{"compound": "elemental lithium", "space_group": "Im-3m, #229", "system": "(001) in-plane biaxial strain of -4.5%", "method": "optB88-vdW", "calculated energy band gap [eV]": 0.00, "experimental value": "unstrained Li (bcc, Im-3m): band gap = 0 eV (a metal, no gap)"}
{"compound": "potassium hydride", "space_group": "Fm-3m, #225", "method": "HSE06", "calculated energy band gap [eV]": 4.56}
{"compound": "griceite (lithium fluoride)", "method": "GW (G₀W₀@PBE)", "calculated energy band gap [eV]": 13.53, "experimental value": "band gap = 13.6 eV (direct, at zone centre)"}
{"compound": "zinc-blende AlAs", "space_group": "F-43m", "system": "at 2 GPa", "method": "HSE06", "calculated energy band gap [eV]": 2.09, "experimental value": "AlAs (zincblende, F-43m) at ambient pressure: band gap = 2.15 eV (298 K)"}
{"compound": "beta-cristobalite silicon(IV) oxide", "space_group": "I-42d, #122", "system": "(001) in-plane biaxial strain of +3%", "method": "GW (G₀W₀@PBE)", "calculated energy band gap [eV]": 8.84, "experimental value": "unstrained SiO2 (phase not stated): band gap = 8.6 eV"}
{"compound": "antifluorite dipotassium selenide", "method": "PBEsol+D3(BJ)", "calculated energy band gap [eV]": 2.20}
{"compound": "fluorite cadmium difluoride", "system": "(001) in-plane biaxial strain of +0.8%", "method": "GW (G₀W₀@PBE)", "calculated energy band gap [eV]": 5.37, "experimental value": "unstrained CdF2 (Fm-3m): band gap = 8.0 eV (approximate value)"}
{"compound": "tetragonal germanium(IV) oxide", "system": "(100) in-plane biaxial strain of +4.5%, no out-of-plane cell relaxation", "method": "GGA-PBEsol", "calculated energy band gap [eV]": 0.46, "experimental value": "unstrained GeO2 (rutile, P42/mnm): band gap = 4.68 eV (10 K, optical absorption)"}
{"compound": "wurtzite aluminium nitride", "system": "-0.75% [11-20] uniaxial strain", "method": "HSE06", "calculated energy band gap [eV]": 5.60, "experimental value": "unstrained AlN (wurtzite, P63mc): band gap = 6.2 eV (298 K)"}
{"compound": "boron nitride", "space_group": "P-6m2, #187", "method": "HSE06@PBE", "calculated energy band gap [eV]": 5.68, "experimental value": "optical gap = 6.04 eV (deep-UV cryogenic micro-photoluminescence of the exciton)"}
{"compound": "rhombohedral germanium(II) telluride", "system": "(11-20) in-plane biaxial strain of +3%, no out-of-plane cell relaxation", "method": "PBE0@PBE", "calculated energy band gap [eV]": 1.08, "experimental value": "unstrained GeTe (R3m): optical gap = 0.5 eV"}
{"compound": "B1 lead monosulfide", "system": "at 2 gigapascals", "method": "GGA-PBEsol", "remark": "doubtful: the gap is so narrow that the bands may be crossed or inverted", "calculated energy band gap [eV]": 0.07, "experimental value": "PbS (Fm-3m) at ambient pressure: band gap = 0.41 eV (direct)"}
{"compound": "zinc-blende gallium monophosphide", "system": "(001) in-plane biaxial strain of -1.5%", "method": "PBE+D3(BJ)", "calculated energy band gap [eV]": 1.42, "experimental value": "unstrained GaP (zincblende, F-43m): band gap = 2.25 eV (indirect)"}
{"compound": "fcc copper", "system": "at 16 gigapascals", "method": "GGA-PBE", "calculated energy band gap [eV]": 0.00, "experimental value": "Cu (Fm-3m) at ambient pressure: band gap = 0 eV (a metal, no gap)"}
{"compound": "BaCu2S2", "space_group": "I4/mmm", "method": "r2SCAN+rVV10", "calculated energy band gap [eV]": 0.64, "experimental value": "BaCu2S2 (phase not stated): band gap = 2.3 eV"}
{"compound": "Li8SeO3", "space_group": "Pm-3m, #221", "method": "GGA-PBE", "calculated energy band gap [eV]": 2.73}